First-principles data

| Formula | Space group | Case | expt. | Functional | Remark | Result |
|---|---|---|---|---|---|---|
| orthorhombic nitrogen | Immm | under 6 GPa pressure | N2 (Pa-3): optical gap = 8.5 eV (film, 6 K, VUV absorption) | HSE06+D3(BJ) | - | calculated direct band gap 8.889 eV |
| Cd6Hg2Se5Te3 | P3m1 | - | - | SCAN | doubtful: it includes the strain energy of another functional's geometry | E_form -0.5 eV per atom |
| cubic Al6ScTi | Fm-3m | - | - | TM | - | calculated Eg 0.0 eV |
| cubic MoNi4Pd | F-43m | - | - | EAM (force field) | without LO-TO splitting | highest phonon wavenumber at q = 0 (without LO–TO splitting) 415 cm^-1 |
| AlB2PAs2 | Imm2 | +2% uniaxial strain along [010] | - | HSE06 hybrid DFT | - | calculated Eg 1.4 eV |
| tetragonal CuMn | P4/mmm | - | - | HSE06 hybrid DFT | - | DOS near EF (about ±0.4 eV) 0.278 states/eV per atom; highest spin magnetic moment among all atomic sites 4.411 μB |
| tetragonal CuGaHg2Se4 | I-42m | - | - | r2SCANh | - | calculated Eg 0.5 eV |
| trigonal AlGeMo | P3212 | - | - | DFT (PBEsol) | - | cell volume per atom 15 Å³/atom |
| triclinic Ag2BeHfSeTe3 | P1 | - | - | DFT (PBEsol) | without LO-TO splitting | highest phonon wavenumber at q = 0 (without LO–TO splitting) 450 cm^-1 |
| tetragonal CuRh2RuTi8 | I4/mmm | - | - | r2SCAN+SOC | - | DOS near EF (about ±0.4 eV) 0.655 states/eV per atom |
| triclinic Ag2Al2SSe2Te | P1 | - | - | r2SCAN meta-GGA | - | longest S bond length in the first coordination shell 2.572 angstrom |
| tetragonal HfMo2Pt2Ti3 | I4mm | - | - | rev-vdW-DF2 | - | DOS near EF (about ±0.2 eV) 0.661 states/eV per atom |
| TiRhAg2 | I4/mmm | at 3 GPa | - | HSE06 hybrid DFT | - | lowest optical phonon frequency at Γ (imaginary shown as negative) -59.20 cm^-1 |
| cubic AlCo4Ti3 | Im-3m | same cell size and shape as Co4Ti3Fe | - | r2SCAN meta-GGA | - | total magnetic moment per atom 0.4 μB per atom |
| tetragonal strontium orthogermanate | I4/mmm | (001) plane strained biaxially by +1.5% | - | HSE06 hybrid DFT | - | calculated direct band gap 4.833 eV |
| CsRb2Ir3S6 | Cm | - | - | MS-B86bl | - | calculated direct band gap 1.622 eV |
| tetragonal AuTaTi | P4/nmm | - | - | PBEsol+DMFT | doubtful: differences from other cells or methods may come from unequal k-meshes, smearings or other settings | largest instantaneous d-shell magnetic moment 1.627 μB; mass enhancement m*/m 1.092 |
| tetragonal CdPtW | P4/nmm | (001) plane strained biaxially by -1.5% | - | DFT (PBEsol) | without LO-TO splitting | highest phonon wavenumber at q = 0 (without LO–TO splitting) 220 cm^-1 |
| tetragonal beryllium oxide | I4/m | (001) in-plane biaxial strain of +4.5%, no out-of-plane cell relaxation | - | PET-MAD-S 1.6+D3(BJ) (machine-learned potential) | - | elastic strain energy 40.26 meV/atom; average in-plane stress (tensile positive) 16.47 GPa |
| trigonal BaCaIn2Mg2 | P-3m1 | - | - | optB86b-vdW | - | cell volume per atom 30 Å³/atom |
| LaYNb4Ru6 | I4/mmm | - | - | r2SCAN meta-GGA | - | cell volume per atom 18 Å³/atom |
| tetragonal InY4Zn | P4/mmm | same cell size and shape as Y4AuZn | - | DFT (PBEsol) | - | lowest optical phonon frequency at Γ (imaginary shown as negative) 70.22 cm^-1 |
| Ta3NbRh4In2 | Amm2 | - | - | HSE06 hybrid DFT | - | DOS near EF (about ±0.2 eV) 0.404 states/eV per atom |
| delta′-niobium nitride | P63/mmc | +1.6% uniaxial deformation along [0001] | - | DFT-LDA | - | DOS near EF (about ±0.2 eV) 0.200 states/eV per atom; mean magnitude of the group velocity on the Fermi surface 4.536 10⁵ m/s; elastic strain energy 4.610 meV/atom; uniaxial stress (+ tensile, − compressive) 9.368 GPa |